Simulation summary

According to PBEsol, SrAg5 in F-43m has a lattice constant a of 7.837 angstrom, a theoretical density of 8.652 g/cc and a mean NN distance of 2.920 angstrom. As measured, SrAg5 (hexagonal, P6/mmm) has a density of 8.16 g/cm³.
At the PBEsol level, TbPtSb in F-43m shows a magnetic moment of 1.99 μB per atom.
At the HSE06 level, cubic KNbO3 (-1% uniaxial strain along [001]) shows a theoretical density of 4.772 g/cc, a mean NN distance of 2.146 angstrom, a min. O–1NN distance of 1.970 angstrom, a maximum first-shell bond length around oxygen of 1.993 angstrom and an avg. transverse strain εT of 0.169 %. Experimentally, unstrained KNbO3 (cubic perovskite, Pm-3m) has a density of 4.634 g/cm³ (calculated from crystal structure).
At the AM05 level, NaBe4As3 in P4/mmm shows a mean atomic volume of 16.2 A^3/atom.
According to r2SCAN, Fe3 Mn2 Pt3 in R3m, No. 160 (at 12 GPa) has a mean atomic volume of 13.3 A^3/atom.
According to r2SCAN, As1 Ga2 In2 P3 in Pm, No. 6 (+1.5% biaxial strain in the (001) plane) has a mean atomic volume of 24.1 A^3/atom.
At the PBEsol+D3 level, C6H6Se6 in P21/c, No. 14 (on the lattice of C6H6S6) shows a mh* (harmonic average over directions) of 1.350 m_e.
At the r2SCAN level, Co1 Ge1 Ir1 Si3 in R3m, No. 160 shows a mean atomic volume of 14.4 A^3/atom.
At the PBEsol level, Ga7 N5 P2 in I-4m2, No. 119 (+1% uniaxial strain along [001]) shows a density of states within about 0.4 eV of the Fermi energy of 0.076 states/eV per atom, an energy difference ΔE with respect to the unstrained lattice of 0.514 meV per atom and a uniaxial tensile stress (negative in compression) of 1.165 GPa.
According to r²SCAN+D3(BJ), C3 S8 in P-1, No. 2 (at 6 GPa) has a mean atomic volume of 16.5 A^3/atom. Experiment gives C3 S8 (P-1) at ambient pressure a volume of 20.98 Å³/atom (diffraction).
According to PBEsol, Mg4 O16 Te3 W1 in C2, No. 5 (-3% biaxial strain in the (001) plane) has an electron effective mass m* of 0.51 m_e.
According to WC, Bi1 Cu1 S2 Se1 Sr1 in Cmcm, No. 63 (remark: doubtful: it includes the strain energy of another functional's geometry) has an E_form of -0.96 eV atom⁻¹.
According to HSE06, Cr1 Ta2 in I4/mmm, No. 139 has a computed band gap Eg of 0.00 eV.
According to r2SCAN, B1 N2 Sc1 in C2/m, No. 12 (-1% uniaxial strain along [100]) has a mean atomic volume of 9.3 A^3/atom.
At the r²SCAN+rVV10 level, As1 Hf1 Sb1 Ti1 in P3m1, No. 156 (P3m1 order with 25% unlike pairs) (remark: doubtful: it includes the strain energy of another functional's geometry) shows an energy difference ΔE with respect to the P63mc ordered configuration of -64.41 meV per atom.
At the HSE06 level, Co1 Mo1 Ti1 W1 in Imm2, No. 44 (on the lattice of TiNbMoCo) shows a magnetic moment of 0.42 μB per atom.